Computed values

At the DFT-PBEsol level, ordered Mg0.5Zn0.5O (space group P3m1, No. 156) (ε_biax = -2% in the (10-10) plane) shows a volume of 9.3 Å³/atom. At the MACE-MPA-0 (machine-learned potential) level, ordered Sc0.5Ga0.5N (space group I4_1/amd, No. 141) shows a volume of 10.7 Å³/atom. At the Stillinger-Weber (force field) level, Hg3SeTe5Zn3 (space group P3m1, No. 156) (ε_biax = +1.5% in the (0001) plane) shows a volume of 30.3 Å³/atom. According to DFT-PBEsol, ZrWC (space group P3m1) has a volume of 14.1 Å³/atom. According to DFT (LDA), B1 BrRb (ε_biax = +1.5% in the (110) plane) has a volume of 38.4 Å³/atom. In the lab, unstrained BrRb (Fm-3m) shows a volume of 40.65 Å³/atom (diffraction). At the SevenNet-0+D3(BJ) (machine-learned potential) level, BaMgO8Sn2Sr2 (space group P-3m1, No. 164) shows a volume of 15.5 Å³/atom. According to Stillinger-Weber (force field), Cd5S3Se2 (space group R3m) has a volume of 25.9 Å³/atom. According to PBE+D3(BJ), HfF2Br2 (space group Cmmm) has a volume of 28.7 Å³/atom. According to DFT-r2SCAN, C2Ge3S2 (space group P3, No. 143) (ε_biax = +2% in the (0001) plane) has a volume of 20.3 Å³/atom. At the PET-OMat-S (machine-learned potential) level, delta-MoN (space group P6_3mc, No. 186) shows a volume of 10.1 Å³/atom. Experiment gives MoN (P63mc) a volume of 10.01 Å³/atom (diffraction). At the PET-OMAD-S (machine-learned potential) level, BGa2N4Sb (space group Cm, No. 8) (under an applied pressure of 5 GPa) shows a volume of 10.6 Å³/atom. According to DFT-PBEsol, Li2OsS6Ta (space group R3, No. 146) has a volume of 17.2 Å³/atom. According to MACE-MPA-0 (machine-learned potential), PbSe2Sn (space group R-3m, No. 166) has a volume of 29.0 Å³/atom. According to CHGNet 0.3.0 (machine-learned potential), O4TiW (space group Pmn2_1, No. 31) (remark: doubtful: it relaxed to a cell whose proportions differ from the given one's by over 8%) has a volume of 11.5 Å³/atom. At the DFT-PBE level, ordered ZnSe0.4Te0.6 (space group C2/m, No. 12) shows a volume of 22.3 Å³/atom. At the MACE-MPA-0+D3(BJ) (machine-learned potential) level, Br6Cs2Se (space group Fm-3m, No. 225) (ε_[111] = -2.4%, uniaxial) shows a volume of 34.6 Å³/atom.